First-principles data

Compound, Symmetry, System, Theory, Remark, Highest optical phonon frequency at Γ [cm^-1], experiment
HgHfCO, P3m1, -, PBEsol, without LO-TO splitting, 637, -
Ga2TeSe, R3m, -0.75% biaxial strain in the (0001) plane, PBE+D3(BJ), without LO-TO splitting, 291, -
InGa2BAs4, P3m1, -, PET-OMat-S (machine-learned potential), without LO-TO splitting, 576, -
Ta2Nb3P5, Amm2, -, PET-OMAD-S (machine-learned potential), without LO-TO splitting, 378, -
ZrAuPb2, P4/nmm, -, PET-MAD-S 1.6 (machine-learned potential), without LO-TO splitting, 135, -
NiVAsO6, Cc, -, SevenNet-l3i5 (machine-learned potential), without LO-TO splitting, 942, -
ordered InP0.5As0.5, P-4m2, under biaxial strain of +2% in the (110) plane, GFN1-xTB (tight binding), without LO-TO splitting, 321, -
gamma-TiCu, P4/nmm, at p = 8 GPa, PET-OMAD-S (machine-learned potential), without LO-TO splitting, 327, -
TaWNb2P4, Amm2, -, PET-OMat-S (machine-learned potential), without LO-TO splitting, 411, -
ordered Cd0.5Mg0.5S0.5Se0.5, P3m1, -, PET-OMAD-S (machine-learned potential), without LO-TO splitting, 352, -
PbB2SiO6, R-3, -, SevenNet-0 (machine-learned potential), without LO-TO splitting, 1220, -
CePbSc2O6, R32, -, SevenNet-0 (machine-learned potential), without LO-TO splitting, 653, -
wurtzite CdSe, P63mc, -1.5% uniaxial strain along [0001], optB88-vdW, without LO-TO splitting, 185, -
FeIr2Ni, P4/mmm, -, PET-OMat-S (machine-learned potential), not the ground state; without LO-TO splitting, 240, -
HfTe2, P-3m1, -, PBE+D3(BJ), without LO-TO splitting, 185, -
gamma-CuBr, F-43m, +2% strain applied along the [111] axis, r2SCAN, without LO-TO splitting, 137, "unstrained CuBr (F-43m): highest zone-centre phonon = 138 cm⁻¹ (single crystal, 80 K, Raman)"